Calculated properties

We ran RPBE on 4H diamond (C) (P63/mmc) and found that its calculated band gap is 4.53 eV. Measurements on C (diamond, Fd-3m) find a band gap of 5.3 eV (0 K). We ran r2SCAN+rVV10 on ordered Sc0.5In0.125Al0.25Ga0.125N (P2/m) and found that its calculated Eg (direct) is 1.264 eV. We ran DFT-PBE on lithium silver chloride (LiAg3Cl4) (C2/m) and found that its effective mass of electrons is 0.31 m0. When strontium ruthenium niobium oxide (Sr2RuNbO6) (P4/mmm) (biaxially strained by +3% in the (001) plane) is calculated with DFT-PBE, the electronic density of states near the Fermi level (within about 0.2 eV) is 0.262 states/eV per atom, the spin polarisation of the electronic states near the Fermi level is -57.59 %, the maximum local spin moment is 0.992 μB, the energy relative to the unstrained structure is 24.55 meV atom⁻¹ and the average in-plane normal stress (+ tensile, − compressive) is 9.802 GPa. We ran GFN1-xTB (tight binding) on ordered Hf0.25Ti0.75O2 (C222) (uniaxial strain ∥ [010]: +1.2%) and found that its energy relative to the unstrained structure is 0.296 meV atom⁻¹ and its uniaxial stress (tension positive) is 0.748 GPa. When olivine LiFeAsO4 (Pnma) is calculated with DFT-HSE06, the net magnetic moment μ is 0.57 μB/atom. When ordered In0.5Al0.5N (P3m1) (biaxially strained by -2% in the (0001) plane) is calculated with PET-OMAD-S (machine-learned potential), the energy relative to the unstrained structure is 9.990 meV atom⁻¹ and the average in-plane normal stress (+ tensile, − compressive) is -6.376 GPa. We ran rev-vdW-DF2 on Pb2SbTaO6 (Pmm2) and found that its lattice parameter a is 3.961 Å, its b is 8.037 Å, its cell length c is 5.110 Å, its crystal density is 8.299 g/cm3 and its average nearest-neighbour interatomic distance is 2.068 Å. When indium tin bromide (InSnBr3) (Pnma) is calculated with DFT (LDA), the harmonic mean of the directional hole effective masses is 0.690 m0. When tetragonal rutile SnO2 is calculated with HSE06@PBE, the calculated Eg (direct) is 2.752 eV. In the lab, SnO2 (P42/mnm) shows a band gap of 3.6 eV (tetragonal). We ran DFT-PBEsol on Al (Fm-3m) (at 4 GPa) and found that its volume is 15.5 Å3/atom. Experimentally, Al (Fm-3m) at ambient pressure has a volume of 16.41 Å³/atom (diffraction). When CaCd2As2 (P-3m1) is calculated with DFT-r2SCAN, the crystal density is 5.673 g/cm3, the average nearest-neighbour interatomic distance is 2.782 Å, the lattice parameter a is 4.412 Å, the cell length c is 7.202 Å and the mean distance between the cadmium site and the 4 closest atoms is 2.747 Å. In experiments on it, the density is 5.74 g/cm³ (CaAl2Si2 type, X-ray density, X-ray diffraction) and a = 4.391, c = 7.184 Å (CaAl2Si2 type, X-ray diffraction).